cubic perovskite PbCsF₃ by SevenNet-0 (machine-learned potential) -> volume 23.5 Å³/atom; vs experiment: volume 22.12 Å³/atom (diffraction)